Simulation summary

We ran PBE on CsAl2I7 (space group I41md) and found that its net magnetic moment is 0.00 μB per atom.
We ran r2SCAN+rVV10 on (ClO2F)(ClF3) (space group P1) and found that its volume is 15.6 Å³ per atom.
When Bi2SnTe4 (space group R-3m) is calculated with HSE06, the calculated band gap is 0.83 eV.
We ran r2SCAN+rVV10 on Li2CO3 (space group Cm) and found that its bulk modulus is 68 GPa. As measured, Li2CO3 (C2/c) has a bulk modulus of 31.5 GPa (powder, high-pressure neutron diffraction).
When LiFe2Be3 (space group P63/mmc) is calculated with PBE, the volume is 9.2 Å³ per atom.
We ran HSE06 on KCu2NbSe4 (space group Ama2) and found that its calculated least direct gap is 2.29 eV.
When KBaNb2Se6 (space group Cm) is calculated with LDA, the formation energy is -1.16 eV per atom.
When LaSb3F12 (space group Cm) is calculated with r2SCAN+D3, the density is 5.23 g/cm³ and the energy above competing phases is 46 meV/atom.
When MnSiTe2 (space group Pmn21) is calculated with r2SCAN+rVV10, the volume is 27.5 Å³ per atom.
When CsNaSnO3 (space group Cmcm) is calculated with r2SCAN, the density is 5.19 g/cm³, the energy above competing phases is 48 meV/atom and the cohesive energy is 4.05 eV/atom.
When hexagonal lithium tetrahydridoborate is calculated with r2SCAN, the volume is 9.1 Å³ per atom.
We ran r2SCAN on PbFCl-type EuBrF (space group P4/nmm) (remark: the magnetic order is undecided) and found that its net magnetic moment is 2.33 μB per atom.